## In$_3$AlN$_3$Sb (space group Pm)
vdW-DF2 results
calculated E$_{gap}$: 0.00 eV

## ScB2 (space group P6/mmm), on the lattice of YB2
CHGNet 0.3.0 (machine-learned potential) results
remark: without LO-TO splitting
highest-frequency Γ mode without LO–TO splitting: 368 cm^-1

## Ca4Pd4NiAs5 (space group Cmcm)
DFT (PBE) results
mean atomic volume: 20.4 Å3/atom

## InAlN$_2$ (space group P$\bar{6}$m2)
DFT-LDA results
calculated direct band gap: 1.560 eV
measured: Al0.5In0.5N (alloy, wurtzite, P63mc): optical gap 2.56 eV (film, sputtered on sapphire, degenerate n-type 10^20-10^21 cm-3, Burstein-Moss shifted)

## KCd$_4$La (space group F$\bar{4}$3m)
AM05 results
remark: doubtful: it includes the strain energy of another functional's geometry
formation energy: -0.12 eV atom⁻¹

## TiSTe, two-dimensional crystal, uniaxial ΔL/L$_0$ = -1.5% along the in-plane direction orthogonal to a shortest lattice vector
DFT (PBE) results
average DOS within approximately ±0.2 eV of the Fermi level: 0.316 states/eV per atom

## In3AlP4 (space group P3m1)
HSE03 results
calculated E$_{gap}$: 1.56 eV
measured: In3AlP4 (alloy, P63mc): band gap 2.05 eV (nanostructure, 300 K, cathodoluminescence)

## In3Te4 (space group Fd-3m)
r2SCAN meta-GGA results
remark: without LO-TO splitting
highest-frequency Γ mode without LO–TO splitting: 146 cm^-1

## Sr$_2$HfZrO$_6$ (space group P4/mbm), ε$_{biax}$ = -1.2% in the (001) plane
DFT (PBE) results
mean atomic volume: 13.8 Å3/atom

## Mg$_6$SnAs (space group Amm2)
PET-OMat-S (machine-learned potential) results
formation energy: -0.11 eV atom⁻¹

## InGaO3 (space group P63/mmc), -1.6% biaxial strain in the (0001) plane
r2SCAN meta-GGA results
calculated direct band gap: 2.611 eV
measured: unstrained InGaO3 (β-Ga2O3 type, C2/m): band gap 3.3 eV (approximate)

## LiCuVO4 (space group Imma), -1.5% biaxial strain in the (010) plane
DFT (PBEsol) results
first-shell O bond distance (max.): 2.116 Å